PET-OMat-S (machine-learned potential) predicts that Al₅P₃Sb₂ (No. 160) (-4.5% biaxial strain in the (10-10) plane) (remark: without LO-TO splitting) has a highest phonon wavenumber at q = 0 (without LO–TO splitting) of 457 cm-1.

DFT (PBEsol) predicts that PtCo₂Cu₃ intermetallic (No. 187) (remark: without LO-TO splitting) has a highest phonon wavenumber at q = 0 (without LO–TO splitting) of 275 cm-1.

optPBE-vdW gives Ca₂AuAg intermetallic (No. 123) (remark: without LO-TO splitting) a highest phonon wavenumber at q = 0 (without LO–TO splitting) of 190 cm-1.

DFT (PBEsol) gives Ba₂SH₂ (No. 164) (at 3 GPa) (remark: without LO-TO splitting) a highest phonon wavenumber at q = 0 (without LO–TO splitting) of 796 cm-1.

DFT (r2SCAN) gives Y₆Zn₃AlGa₂ intermetallic (No. 71) (+2.4% uniaxial strain along [001]) (remark: without LO-TO splitting) a highest phonon wavenumber at q = 0 (without LO–TO splitting) of 261 cm-1.

DFT (PBEsol) gives Na2HgCl2Br2 (C2) (remark: without LO-TO splitting) a highest phonon wavenumber at q = 0 (without LO–TO splitting) of 216 cm-1.

hybrid DFT (HSE06) predicts that BeAg2TiS4 (I-42m) (-2% uniaxial strain along [100]) (remark: without LO-TO splitting) has a highest phonon wavenumber at q = 0 (without LO–TO splitting) of 492 cm-1.

hybrid DFT (HSE06) gives ZrPtGa (P63/mmc) (+1.5% uniaxial strain along [11-20]) (remark: without LO-TO splitting) a highest phonon wavenumber at q = 0 (without LO–TO splitting) of 256 cm-1.

DFT (r2SCAN) predicts that Sr₂AsBr (No. 166) (+2.4% biaxial strain in the (0001) plane) (remark: without LO-TO splitting) has a highest phonon wavenumber at q = 0 (without LO–TO splitting) of 149 cm-1.

HSE03 predicts that SrAu2GaSn (Imm2) (remark: without LO-TO splitting) has a highest phonon wavenumber at q = 0 (without LO–TO splitting) of 206 cm-1.

DFT (r2SCAN) gives Rb2MnCl5Br (I4mm) (remark: without LO-TO splitting) a highest phonon wavenumber at q = 0 (without LO–TO splitting) of 342 cm-1.

DFT (PBEsol) predicts that sodium lutetium bromide (Na₃LuBr₆) (No. 146) (remark: without LO-TO splitting) has a highest phonon wavenumber at q = 0 (without LO–TO splitting) of 171 cm-1.

DFT (PBEsol) predicts that Li3Cl2At (Imm2) (+1.2% biaxial strain in the (001) plane) (remark: without LO-TO splitting) has a highest phonon wavenumber at q = 0 (without LO–TO splitting) of 374 cm-1.

SevenNet-0 (machine-learned potential) gives magnesium mercury fluoride (MgHgF₄) (No. 123) (remark: without LO-TO splitting) a highest phonon wavenumber at q = 0 (without LO–TO splitting) of 405 cm-1.

PET-OMat-S (machine-learned potential) predicts that Ga₇P₃As₂Sb₂ (No. 160) (remark: without LO-TO splitting) has a highest phonon wavenumber at q = 0 (without LO–TO splitting) of 347 cm-1.

DFT (PBEsol) gives hafnium zinc nitride (Hf₂ZnN) (No. 166) (+2.4% biaxial strain in the (0001) plane) (remark: without LO-TO splitting) a highest phonon wavenumber at q = 0 (without LO–TO splitting) of 516 cm-1.

DFT (r2SCAN) gives In₂BNP₂ (No. 8) (-2.25% uniaxial strain along [001]) (remark: without LO-TO splitting) a highest phonon wavenumber at q = 0 (without LO–TO splitting) of 933 cm-1.

rVV10 gives Ta2NbMoS8 (Pmm2) (remark: without LO-TO splitting) a highest phonon wavenumber at q = 0 (without LO–TO splitting) of 383 cm-1.

hybrid DFT (HSE06) gives NbIr₃ intermetallic (No. 221) (+2.25% biaxial strain in the (001) plane, other dimensions held) (remark: doubtful: differences from other cells or methods may come from unequal k-meshes, smearings or other settings; without LO-TO splitting) a highest phonon wavenumber at q = 0 (without LO–TO splitting) of 167 cm-1.

DFT (PBEsol) gives Sr₃YAl₈ intermetallic (No. 156) (remark: without LO-TO splitting) a highest phonon wavenumber at q = 0 (without LO–TO splitting) of 302 cm-1.

vdW-DF2 predicts that Sr₄Ag intermetallic (No. 221) (remark: without LO-TO splitting) has a highest phonon wavenumber at q = 0 (without LO–TO splitting) of 141 cm-1.

rev-vdW-DF2 predicts that BaAl2Sn2 (I4/mmm) (remark: without LO-TO splitting) has a highest phonon wavenumber at q = 0 (without LO–TO splitting) of 228 cm-1.

DFT (PBEsol) gives manganese iron boride (MnFeB₂) (No. 38) (+4.5% biaxial strain in the (001) plane, other dimensions held) (remark: without LO-TO splitting) a highest phonon wavenumber at q = 0 (without LO–TO splitting) of 662 cm-1.

When unstrained InS (Pnnm) is measured, the highest zone-centre phonon is 317.6 cm⁻¹ (single crystal, 300 K, Raman scattering). DFT (PBEsol) gives InS (Pnnm) (-4.5% biaxial strain in the (010) plane, other dimensions held) (remark: without LO-TO splitting) a highest phonon wavenumber at q = 0 (without LO–TO splitting) of 319 cm-1.

DFT (r2SCAN) gives RbNaOsO4 (I-4) (remark: without LO-TO splitting) a highest phonon wavenumber at q = 0 (without LO–TO splitting) of 900 cm-1.

In the lab, VO2 (low-temperature phase, P21/c) shows a highest zone-centre phonon of 710 cm⁻¹ (infrared-active, E perpendicular to a_m, infrared spectroscopy). DFT (r2SCAN) predicts that paramontroseite vanadium dioxide (remark: without LO-TO splitting) has a highest phonon wavenumber at q = 0 (without LO–TO splitting) of 611 cm-1.

rVV10 predicts that Sn₃GeS₂Se₆ (No. 156) (+1.6% biaxial strain in the (0001) plane, other dimensions held) (remark: without LO-TO splitting) has a highest phonon wavenumber at q = 0 (without LO–TO splitting) of 284 cm-1.

BEEF-vdW gives K₂CdSiS₄ (No. 121) (remark: without LO-TO splitting) a highest phonon wavenumber at q = 0 (without LO–TO splitting) of 474 cm-1.

rVV10 gives In₂TeS₄ (No. 12) (-2.25% biaxial strain in the (001) plane) (remark: without LO-TO splitting) a highest phonon wavenumber at q = 0 (without LO–TO splitting) of 330 cm-1.

hybrid DFT (HSE06) predicts that CsCl-type ruthenium monosilicide (+2.25% shear strain between [110] and [001]) (remark: without LO-TO splitting) has a highest phonon wavenumber at q = 0 (without LO–TO splitting) of 258 cm-1.

DFT (r2SCAN) gives yttrium ruthenium phosphide (YRu₂P₂) (No. 139) (+3.38% shear strain between [100] and [001]) (remark: without LO-TO splitting) a highest phonon wavenumber at q = 0 (without LO–TO splitting) of 416 cm-1.

DFT (LDA) predicts that hcp cadmium metal (remark: doubtful: it relaxed to a cell whose proportions differ from the given one's by over 8%; without LO-TO splitting) has a highest phonon wavenumber at q = 0 (without LO–TO splitting) of 122 cm-1.